First-principles data

At the HSE level, delafossite CuInO$_2$ (-3% [0001] uniaxial strain) shows a computed lowest direct bandgap of 2.570 eV.
At the GGA-PBE level, BaTiF$_6$ (space group #148) shows a formation energy per atom of -3.6 eV per atom.
According to r²SCAN, K$_2$LiVS$_4$ (space group #70) has a crystal density of 2.119 g/cm3, an average distance from each atom to its closest neighbor of 2.467 Å, a lattice parameter a of 5.797 Å, a unit cell dimension b of 12.81 Å, a c lattice constant of 22.32 Å and an average K-site bond length (8 nearest neighbors) of 3.436 Å.
At the LAK level, tetragonal PbTiO$_3$ (space group #99) (+1% [001] uniaxial strain) shows a computed band gap of 2.3 eV.
According to GW (G₀W₀@PBE), GaN (space group #194) has a computed band gap of 2.4 eV. In the lab, GaN (2H, P63mc) shows a band gap of 3.39 eV (300 K).
According to PET-OMAD-S+D3(BJ) (machine-learned potential), NaTaSeS (space group #187) has a C$_{44}$ of 51.48 GPa, a Poisson's ratio (Voigt–Reuss–Hill average) of 0.239, a polycrystalline longitudinal sound velocity of 4.563 km/s, a S-wave velocity of the polycrystalline material of 2.674 km/s and a Debye temperature from elastic constants of 338.5 K.
At the CHGNet 0.3.0 (machine-learned potential) level, ZnS (space group #194) shows a V/N of 17 Å³ per atom. As measured, ZnS (P63mc) has a volume of 19.81 Å³/atom (diffraction).
At the MACE-MPA-0 (machine-learned potential) level, WCrP$_4$ (space group #8) shows a lowest optical-branch frequency at the BZ center (negative for an imaginary mode) of 125.0 1/cm.
At the r²SCAN level, Au$_3$Cu$_5$Sb$_8$ (space group #164) (+1% equibiaxial strain in (0001)) shows an ε$_{zz}$ (z normal to the (0001) plane) of -0.929 %.
According to PBE0@PBE, Ga3AlN4 (space group P3m1) (+2.4% shear strain between [0001] and [1-100]) has a computed lowest direct bandgap of 4.119 eV. Measurements on Ga3AlN4 (alloy, P63mc) find a band gap of 3.95 eV (film, 106 nm, 300 K, spectroscopic ellipsometry).
At the DFT-LDA level, ordered AlSe$_{0.5}$S$_{0.5}$ (space group #164) shows a lowest optical-branch frequency at the BZ center (negative for an imaginary mode) of 23.19 1/cm.
According to GGA-PBE, AgCuAu$_2$Sn$_2$ (space group #71) (-2% equibiaxial strain in (010)) (remark: doubtful) has a strain energy of 5.609 meV/atom.